DFT results

crystal & symmetry & case & theory & remark & result & expt. \\
\hline
tetragonal Cd₂HgTe₃ & I4̄m2, no. 119 & - & r2SCAN meta-GGA & - & elastic constant C33 50.97 GPa; elastic constant C44 19.88 GPa; Poisson's ratio (Hill average) 0.344; longitudinal speed of sound in a polycrystal 3.054 km/s; transverse speed of sound in a polycrystal 1.490 km/s; elastic Debye temperature 151.8 K & - \\
cubic TiPtAl₂ & Fm3̄m, no. 225 & - & PET-OMat-S (machine-learned potential) & without LO-TO splitting & highest zone-center phonon 317 cm⁻¹ & - \\
ZnSiPAs & R3m & - & PET-OMat-S (machine-learned potential) & - & volume 21 Å³ per atom & - \\
Bi₂Sb₄Te₉ & - & sheet & DFT (PBEsol) & - & electron affinity 4.3 eV & - \\
Ti4AlN3 & P63/mmc & -2% biaxial strain in the (0001) plane & PET-MAD-S 1.6 (machine-learned potential) & - & lowest optical phonon at the zone centre (negative if imaginary) 69.70 cm⁻¹ & - \\
triclinic SiPCl & P1, no. 1 & - & PBEsol+D3(BJ) & - & hole mass (harmonic mean over directions) 0.369 m_e & - \\
monoclinic WMo₃S₈ & Cm, no. 8 & +0.5% axial strain in the [001] direction & GFN1-xTB (tight binding) & doubtful: it relaxed to a cell whose proportions differ from the given one's by over 8% & energy relative to the unstrained cell 0.206 meV/atom; uniaxial stress, positive in tension 0.748 GPa & - \\
monoclinic Sn₄NF₄Cl & Cm, no. 8 & - & HSE06@PBE & - & calculated smallest direct gap 2.599 eV & - \\
cubic Ru₇Pt & Im3̄m, no. 229 & lattice parameters set to Ru₇Co values & LDA (VWN) & - & density of states within about 0.2 eV of the Fermi level 1.962 states/eV per atom & - \\
rhombohedral In₂Ga₂P₃As & R3m, no. 160 & - & GFN1-xTB (tight binding) & - & volume 24 Å³ per atom & - \\
monoclinic Be₃Cu & C2/m, no. 12 & (010)-plane biaxial strain: -2% & PET-OMat-S (machine-learned potential) & - & volume 9 Å³ per atom & - \\
trigonal ScGe₂InTe₅ & P3m1, no. 156 & P = 2 GPa & rev-vdW-DF2 & - & change in volume -5.059 % & - \\
CdSnS2 & P-6m2 & - & r²SCAN+rVV10 & - & formation energy -0.4 eV per atom & - \\
HfW2GeO8 & P4/mmm & - & DFT (PBE) & - & calculated band gap 0.0 eV & - \\
trigonal WMoS₂Se₂ & P3m1, no. 156 & under biaxial strain of +1% in the (0001) plane, other dimensions fixed & optB88-vdW & - & calculated smallest direct gap 1.358 eV & WMoS2Se2 (alloy, P63/mmc): optical gap 1.74 eV (nanostructure, UV-Vis absorbance) \\
KLaZr2O6 & Amm2 & at 4 GPa & DFT (PBEsol) & - & calculated smallest direct gap 3.419 eV & - \\